{"formula": "rhombohedral As1 Ga1 In1 Sb1", "sg": "R3m", "xc": "PET-OMAD-S (machine-learned potential)", "shear modulus (Hill average) [GPa]": 22.59, "Young's modulus (Hill average) [GPa]": 58.43, "elastic constant C11 [GPa]": 75.31, "elastic constant C12 [GPa]": 29.48, "elastic constant C13 [GPa]": 30.08, "elastic constant C33 [GPa]": 97.29}
{"formula": "hexagonal Ca1 Mg4 Ta1", "sg": "P6̄m2", "xc": "DFT (PBE)", "volume [Å³ per atom]": 24}
{"formula": "tetragonal Al4 Ba1 Pb1 Te8", "sg": "P422", "case": "+3% biaxial strain in the (001) plane", "xc": "SevenNet-l3i5 (machine-learned potential)", "energy relative to the unstrained cell [meV/atom]": 8.339, "mean in-plane stress, positive in tension [GPa]": 1.208}
{"formula": "PtNi3Si4", "sg": "Pm", "case": "+1.12% shear strain between [100] and [010]", "xc": "WC", "density of states within about 0.2 eV of the Fermi level [states/eV per atom]": 0.303}
{"formula": "tetragonal Hf1 Nb2 O8 Ti1", "sg": "I4̄2m", "xc": "MACE-MPA-0 (machine-learned potential)", "formation energy [eV per atom]": -2.9}
{"formula": "Se2 Sn1", "case": "2D sheet, +1.2% biaxial strain in its plane", "xc": "DFT (PBE)", "energy relative to the unstrained cell [meV/atom]": 2.735, "mean in-plane stress, positive in tension [N/m]": 0.834}
{"formula": "tetragonal C3 Si1", "sg": "P4̄m2", "case": "-1% biaxial strain in the (001) plane", "xc": "RPBE", "remark": "without LO-TO splitting", "highest zone-center phonon [cm⁻¹]": 1039}
{"formula": "rhombohedral Ge1 Mg1 N2", "sg": "R3m", "case": "-1% biaxial strain in the (0001) plane", "xc": "PET-OMAD-S (machine-learned potential)", "volume [Å³ per atom]": 12}
{"formula": "monoclinic Si2 Ta3 W1", "sg": "C2", "xc": "DFT (r2SCAN)", "volume [Å³ per atom]": 16}
{"formula": "orthorhombic Fe1 O6 Sb2 Ti1", "sg": "Pmm2", "xc": "DFT (PBE)", "remark": "not the ground state", "density of states within about 0.2 eV of the Fermi level [states/eV per atom]": 0.183, "spin polarisation near the Fermi level [%]": -81.59, "largest spin moment on one atom [μB]": 3.752}
{"formula": "ordered W₀.₅Mo₀.₅S₂", "case": "2D sheet, +1.5% biaxial strain in its plane", "xc": "hybrid DFT (HSE06)", "electron affinity [eV]": 4.2}
{"formula": "Li2InCd", "sg": "Fm-3m", "xc": "DFT (r2SCAN)", "volume [Å³ per atom]": 18}
{"formula": "Zn2SmNd", "sg": "Fm-3m", "xc": "PET-OMat-S (machine-learned potential)", "volume [Å³ per atom]": 25}
{"formula": "HgZn4S3Se2", "sg": "R3m", "xc": "DFT (PBE)", "remark": "without LO-TO splitting", "highest zone-center phonon [cm⁻¹]": 330}
{"formula": "In2TeSe", "sg": "Cm", "case": "-2.4% uniaxial strain along [100]", "xc": "PBE+D3(BJ)", "longest distance from In to its first shell of neighbours [Å]": 2.839, "mean transverse strain [%]": 0.685}
{"formula": "TiVC2", "sg": "Pmmm", "xc": "DFT (PBE)", "remark": "without LO-TO splitting", "highest zone-center phonon [cm⁻¹]": 661}
{"formula": "orthorhombic B1 Co1 Fe1", "sg": "Fmmm", "case": "+1.5% shear strain between [010] and [100]", "xc": "DFT (PBEsol)", "calculated band gap [eV]": 0.0}
{"formula": "TiO2(B)", "sg": "C2/m", "xc": "rigid-ion Morse (force field)", "remark": "doubtful: it relaxed to a cell whose proportions differ from the given one's by over 8%", "volume [Å³ per atom]": 12, "experiment": "TiO2 (P42/mnm): volume = 10.41 Å³/atom (diffraction)"}
{"formula": "cubic Ge2 Hf1 O6 Ti1", "sg": "Fm3̄m", "xc": "hybrid DFT (HSE06)", "calculated band gap [eV]": 2.9}
{"formula": "trigonal Ga1 In1 O6 Sc2", "sg": "P3̄m1", "case": "-1% biaxial strain in the (0001) plane", "xc": "DFT (PBEsol)", "lowest optical phonon at the zone centre (negative if imaginary) [cm⁻¹]": 70.35, "mean electronic relative permittivity": 4.727}
{"formula": "SnSi2O6", "sg": "C222", "xc": "DFT (r2SCAN)", "calculated smallest direct gap [eV]": 4.003}
{"formula": "orthorhombic O4 Sc1 Ta1", "sg": "Cmmm", "case": "-2.4% biaxial strain in the (001) plane", "xc": "DFT (PBE)", "volume [Å³ per atom]": 12}
{"formula": "ThPt2Si2", "sg": "I4/mmm", "xc": "PET-OMat-S (machine-learned potential)", "formation energy [eV per atom]": -1.0}
{"formula": "MnFeCo3Ni3", "sg": "P4mm", "case": "+4.5% uniaxial strain along [001], other dimensions held", "xc": "DFT (PBEsol)", "density of states within about 0.2 eV of the Fermi level [states/eV per atom]": 1.210, "largest spin moment on one atom [μB]": 2.802, "uniaxial stress, positive in tension [GPa]": 9.885}
{"formula": "rhombohedral Cu2 Ir1 Pt1", "sg": "R3m", "xc": "SevenNet-l3i5 (machine-learned potential)", "elastic constant C44 [GPa]": 50.68, "Poisson's ratio (Hill average)": 0.355, "longitudinal speed of sound in a polycrystal [km/s]": 4.535, "transverse speed of sound in a polycrystal [km/s]": 2.148, "elastic Debye temperature [K]": 299.6}
{"formula": "Fe4AsPCl2", "sg": "P4mm", "case": "spins ferromagnetic", "xc": "PBE+D3(BJ)", "magnetic moment [μB per atom]": 1.1}
{"formula": "Ge3Si3N8", "sg": "R3", "case": "+1.5% uniaxial strain along [0001], other dimensions held", "xc": "DFT (PBEsol)", "remark": "doubtful", "hole mass (harmonic mean over directions) [m_e]": 1.329, "energy relative to the unstrained cell [meV/atom]": 3.211}
{"formula": "tetragonal Co1 Ru2 W1", "sg": "P4/mmm", "xc": "DFT (PBEsol)", "elastic Debye temperature [K]": 493.6}
{"formula": "Cd3InAlO6", "sg": "R3m", "xc": "DFT (r2SCAN)", "calculated band gap [eV]": 0.5}
{"formula": "As2 Te3", "case": "2D sheet, +1.6% biaxial strain in its plane", "xc": "CHGNet 0.3.0 (machine-learned potential)", "energy relative to the unstrained cell [meV/atom]": 0.523, "mean in-plane stress, positive in tension [N/m]": 0.113}
{"formula": "orthorhombic ordered PbGe₀.₅Si₂.₅", "sg": "Cmm2", "case": "-0.8% uniaxial strain along [001]", "xc": "DFT (PBE)", "longest distance from Ge to its first shell of neighbours [Å]": 2.691, "mean transverse strain [%]": 0.237}
{"formula": "vacancy-ordered double perovskite Cs2SnCl6", "sg": "Fm-3m", "xc": "DFT (PBE)", "shear modulus (Hill average) [GPa]": 5.95, "Young's modulus (Hill average) [GPa]": 15.20, "elastic constant C11 [GPa]": 17.63, "elastic constant C12 [GPa]": 8.31, "elastic constant C44 [GPa]": 7.00}